Computed values

At the HSE level, ordered In0.5Al0.5Sb (No. 156) (on the lattice of GaAlSb2) shows a computed minimum direct band gap of 1.328 eV. At the DFT-LDA level, Ti2Ge (No. 227) (remark: doubtful: it includes the strain energy of another functional's geometry) shows a formation energy of -0.10 eV per atom. According to GGA-PBEsol, ordered Hf0.2Ti0.8S0.6Se1.4 (No. 156) (+1.2% biaxial strain in the (0001) plane) (remark: doubtful) has an electronic DOS in a window of about ±0.4 eV centered on the Fermi energy of 0.263 states/eV per atom. According to GGA-PBEsol, ordered NiGe0.5Si0.5 (No. 4) (-0.8% biaxial strain in the (001) plane) has a cell volume per atom of 11.9 A^3/atom. At the GGA-PBEsol level, tetragonal PbTiO3 (P4mm) (+1% biaxial strain in the (110) plane) shows a reciprocal of the direction-averaged inverse hole effective mass of 0.494 m_e, an energy difference ΔE with respect to the unstrained lattice of 1.422 meV atom⁻¹ and a mean in-plane normal stress in the tension-positive convention of 1.845 GPa. At the GGA-PBE level, orthorhombic MgGeN2 (+2% uniaxial strain along [010]) shows a reciprocal of the direction-averaged inverse hole effective mass of 0.560 m_e. At the revPBE level, HfMoNb2Si4 (Pmmm) (at 20 GPa) shows an electronic DOS in a window of about ±0.2 eV centered on the Fermi energy of 0.512 states/eV per atom. At the HSE06@PBE level, trigonal YOF (+2.4% biaxial strain in the (0001) plane) shows a computed bandgap of 6.72 eV. Measurements on unstrained YOF (R-3m) find a band gap of 7.2 eV (powder). According to PBE+U, Rb2V2O5F2 (No. 15) has a magnetization M of 0.00 μ_B/atom. At the r2SCAN+rVV10 level, CdI2-type FeI2 shows a magnetization M of 1.33 μ_B/atom. According to GGA-PBE, cubic Cs3Sb (No. 225) (at 1.5 GPa) has a reciprocal of the direction-averaged inverse hole effective mass of 0.565 m_e. According to PET-OMat-S (machine-learned potential), ordered ZnS0.5Se0.5 (No. 156) (+3% biaxial strain in the (11-20) plane) has a cell volume per atom of 22.8 A^3/atom.